{"compound": "ZrSi2CGe2", "space_group": "Cm", "method": "r2SCAN", "density [g/cm³]": 4.691, "mean distance to the nearest neighbour [Å]": 2.106, "lattice constant a [Å]": 13.22, "lattice constant b [Å]": 3.095, "lattice constant c [Å]": 5.800, "β of the conventional cell [°]": 114.7}
{"compound": "FeCoNi2", "space_group": "Pmma", "method": "PBEsol", "density [g/cm³]": 9.120, "mean distance to the nearest neighbour [Å]": 2.454, "lattice constant a [Å]": 4.918, "lattice constant b [Å]": 3.483, "lattice constant c [Å]": 4.936, "mean distance from the Co site to its 12 nearest neighbours [Å]": 2.461}
{"compound": "Ir3Ru2PtSi3", "space_group": "Amm2", "method": "PBEsol", "density [g/cm³]": 14.16, "mean distance to the nearest neighbour [Å]": 2.360, "lattice constant a [Å]": 3.766, "lattice constant b [Å]": 10.29, "lattice constant c [Å]": 6.402, "mean distance from the Ir site to its first shell of neighbours [Å]": 2.639}
{"compound": "AgGaS₂", "space_group": "Pmn2₁", "method": "PBEsol", "density [g/cm³]": 4.673, "mean distance to the nearest neighbour [Å]": 2.309, "experimental value": "AgGaS2 (chalcopyrite, I-42d): density = 4.72 g/cm³ (X-ray)"}
{"compound": "Nb₃Zn", "space_group": "Pmm2", "method": "PBEsol", "density [g/cm³]": 8.491, "mean distance to the nearest neighbour [Å]": 2.649, "lattice constant a [Å]": 2.649, "lattice constant b [Å]": 4.787, "lattice constant c [Å]": 5.305, "mean distance from the Nb site to its 12 nearest neighbours [Å]": 2.891}
{"compound": "cubic GeTe", "space_group": "Fm-3m", "method": "PBEsol", "density [g/cm³]": 6.493, "mean distance to the nearest neighbour [Å]": 2.947, "lattice constant a [Å]": 5.895, "shortest distance from Ge to another atom [Å]": 2.947, "experimental value": "density = 6.14 g/cm³ (halite), a = 6.02 Å (cubic)"}
{"compound": "orthorhombic MnCoSi", "space_group": "Pnma", "method": "PBE", "density [g/cm³]": 6.591, "mean distance to the nearest neighbour [Å]": 2.342, "lattice constant a [Å]": 5.718, "lattice constant b [Å]": 3.648, "lattice constant c [Å]": 6.858, "mean distance from the Mn site to its 16 nearest neighbours [Å]": 2.783, "experimental value": "a = 5.863, b = 3.689, c = 6.859 Å (polycrystal, 295 K, X-ray diffraction, on the paper's own axes)"}
{"compound": "cubic perovskite LaAlO₃", "system": "+1.5% uniaxial strain parallel to [110]", "method": "PBE", "density [g/cm³]": 6.363, "mean distance to the nearest neighbour [Å]": 2.064, "shortest distance from La to its first shell of neighbours [Å]": 2.691, "longest distance from La to its first shell of neighbours [Å]": 2.735, "mean transverse strain [%]": -0.313, "experimental value": "unstrained LaAlO3 (perovskite, R-3c): density = 6.532 g/cm³ (from unit-cell volume)"}
{"compound": "NbVW₂", "space_group": "Cm", "method": "PBE", "density [g/cm³]": 13.35, "mean distance to the nearest neighbour [Å]": 2.701, "lattice constant a [Å]": 10.51, "lattice constant b [Å]": 8.953, "lattice constant c [Å]": 6.927, "β of the conventional cell [°]": 128.7}
{"compound": "Zr₂Zn", "space_group": "I4/mmm", "method": "PBEsol", "density [g/cm³]": 6.959, "mean distance to the nearest neighbour [Å]": 2.886, "lattice constant a [Å]": 3.257, "lattice constant c [Å]": 11.15, "mean distance from the Zn site to its 12 nearest neighbours [Å]": 3.010, "experimental value": "a = 3.3, c = 11.26 Å (MoSi2 type)"}
{"compound": "MgCuAl4O8", "space_group": "F-43m", "system": "-1% uniaxial strain along [001]", "method": "PBEsol", "density [g/cm³]": 4.059, "mean distance to the nearest neighbour [Å]": 1.915, "shortest distance from Al to its first shell of neighbours [Å]": 1.904, "longest distance from Al to its first shell of neighbours [Å]": 1.927, "mean transverse strain [%]": 0.414}
{"compound": "cubic LaNiO₃", "method": "PBEsol", "density [g/cm³]": 7.521, "mean distance to the nearest neighbour [Å]": 2.049, "lattice constant a [Å]": 3.785, "mean distance from the Ni site to its 6 nearest neighbours [Å]": 1.892, "experimental value": "LaNiO3 (perovskite, R-3c): density = 7.212 g/cm³ (from unit-cell volume)"}
{"compound": "Ca₂HfSnO₆", "space_group": "C2/m", "method": "r2SCAN", "density [g/cm³]": 6.192, "mean distance to the nearest neighbour [Å]": 2.110, "lattice constant a [Å]": 9.714, "lattice constant b [Å]": 5.683, "lattice constant c [Å]": 5.624, "β of the conventional cell [°]": 125.1}
{"compound": "PbHfCl₆", "space_group": "Pmma", "method": "rVV10", "density [g/cm³]": 4.488, "mean distance to the nearest neighbour [Å]": 2.682, "lattice constant a [Å]": 6.570, "lattice constant b [Å]": 10.72, "lattice constant c [Å]": 6.284, "mean distance from the Hf site to its 6 nearest neighbours [Å]": 2.542}
{"compound": "HfZr₃Se₈", "space_group": "P4/mmm", "method": "PBEsol", "density [g/cm³]": 6.549, "mean distance to the nearest neighbour [Å]": 2.812, "lattice constant a [Å]": 4.597, "lattice constant c [Å]": 13.00, "mean distance from the Se site to its 4 nearest neighbours [Å]": 2.815}
{"compound": "ZrSc₅N₆", "space_group": "C2/m", "method": "PBE", "density [g/cm³]": 4.768, "mean distance to the nearest neighbour [Å]": 2.255, "lattice constant a [Å]": 5.546, "lattice constant b [Å]": 9.606, "lattice constant c [Å]": 5.546, "β of the conventional cell [°]": 109.4}
{"compound": "Pb3ZrSn2O9", "space_group": "Amm2", "method": "PBEsol", "density [g/cm³]": 8.630, "mean distance to the nearest neighbour [Å]": 2.105, "lattice constant a [Å]": 4.108, "lattice constant b [Å]": 17.41, "lattice constant c [Å]": 5.889, "mean distance from the Sn site to its first shell of neighbours [Å]": 2.061}
{"compound": "Y₂FeAl₃", "space_group": "R-3m", "method": "PBE", "density [g/cm³]": 4.517, "mean distance to the nearest neighbour [Å]": 2.851, "lattice constant a [Å]": 5.532, "lattice constant c [Å]": 13.09, "mean distance from the Y site to its 16 nearest neighbours [Å]": 3.243}
{"compound": "CuPt-type InGaAs₂", "method": "LDA", "remark": "doubtful", "density [g/cm³]": 5.610}
{"compound": "Mg3Sc2N4", "space_group": "C2/c", "method": "PBE", "density [g/cm³]": 3.161, "mean distance to the nearest neighbour [Å]": 2.107, "lattice constant a [Å]": 9.940, "lattice constant b [Å]": 7.224, "lattice constant c [Å]": 6.406, "β of the conventional cell [°]": 90.89}
{"compound": "Sr₂GaVO₆", "space_group": "Fm-3m", "method": "PBEsol", "density [g/cm³]": 5.740, "mean distance to the nearest neighbour [Å]": 2.051, "lattice constant a [Å]": 7.683, "mean distance from the Ga site to its 6 nearest neighbours [Å]": 1.969}
{"compound": "HgMgSeTe", "space_group": "R3m", "method": "PBE", "density [g/cm³]": 5.615, "mean distance to the nearest neighbour [Å]": 2.721, "lattice constant a [Å]": 4.494, "lattice constant c [Å]": 21.89, "mean distance from the Mg site to its 4 nearest neighbours [Å]": 2.712}
{"compound": "spinel LiV₂O₄", "system": "ε_biax = +0.75% in the (001) plane", "method": "r2SCAN", "density [g/cm³]": 4.102, "mean distance to the nearest neighbour [Å]": 1.945, "shortest distance from Li to its first shell of neighbours [Å]": 1.935, "longest distance from Li to its first shell of neighbours [Å]": 1.935, "strain normal to the (001) plane [%]": -0.740}
{"compound": "VWS₂Se₂", "space_group": "P3m1", "method": "PBE+D3(BJ)", "density [g/cm³]": 6.955, "mean distance to the nearest neighbour [Å]": 2.420, "lattice constant a [Å]": 3.216, "lattice constant c [Å]": 12.18, "mean distance from the V site to its 6 nearest neighbours [Å]": 2.414}
{"compound": "SnO₂", "space_group": "P4₂/nmc", "method": "PBEsol", "density [g/cm³]": 7.314, "lattice constant a [Å]": 3.559, "lattice constant c [Å]": 5.403, "experimental value": "SnO2 (cassiterite, P42/mnm): density = 6.99 g/cm³ (pure material)"}
{"compound": "SrYCoO₄", "space_group": "Cmcm", "system": "Amm2 ordered phase, 78% dissimilar pairs", "method": "PBEsol", "density [g/cm³]": 6.076, "mean distance to the nearest neighbour [Å]": 2.015, "lattice constant a [Å]": 5.239, "lattice constant b [Å]": 11.84, "lattice constant c [Å]": 5.280}
{"compound": "MgCdPbGeO₆", "space_group": "R3", "method": "r2SCAN", "density [g/cm³]": 7.349, "mean distance to the nearest neighbour [Å]": 1.982, "lattice constant a [Å]": 5.314, "lattice constant c [Å]": 14.21, "mean distance from the Pb site to its 6 nearest neighbours [Å]": 2.211}
{"compound": "TiC", "space_group": "P6₃/mmc", "method": "PBEsol", "density [g/cm³]": 4.728, "mean distance to the nearest neighbour [Å]": 2.187, "lattice constant a [Å]": 3.008, "lattice constant c [Å]": 10.73, "mean distance from the C site to its 6 nearest neighbours [Å]": 2.195, "experimental value": "TiC (NaCl type, Fm-3m): density = 4.938 g/cm³ (X-ray density)"}
{"compound": "TaW₂Nb₂", "space_group": "I4/mmm", "method": "PBE", "density [g/cm³]": 14.16, "mean distance to the nearest neighbour [Å]": 2.795, "lattice constant a [Å]": 3.250, "lattice constant c [Å]": 16.30, "mean distance from the Nb site to its 8 nearest neighbours [Å]": 2.832}
{"compound": "CoZnO2", "space_group": "P3m1", "system": "spins alternating (10-10) planes", "method": "PBEsol", "density [g/cm³]": 5.658, "mean distance to the nearest neighbour [Å]": 1.931}
{"compound": "LiBaLuTeO₆", "space_group": "F-43m", "method": "PBE", "density [g/cm³]": 7.178, "mean distance to the nearest neighbour [Å]": 2.119, "lattice constant a [Å]": 7.949, "mean distance from the Lu site to its 12 nearest neighbours [Å]": 2.811}
{"compound": "ZnB₂CGe", "space_group": "Pmn2₁", "method": "PBEsol", "density [g/cm³]": 4.601, "mean distance to the nearest neighbour [Å]": 1.863, "lattice constant a [Å]": 2.802, "lattice constant b [Å]": 9.646, "lattice constant c [Å]": 4.583, "mean distance from the Zn site to its 9 nearest neighbours [Å]": 2.407}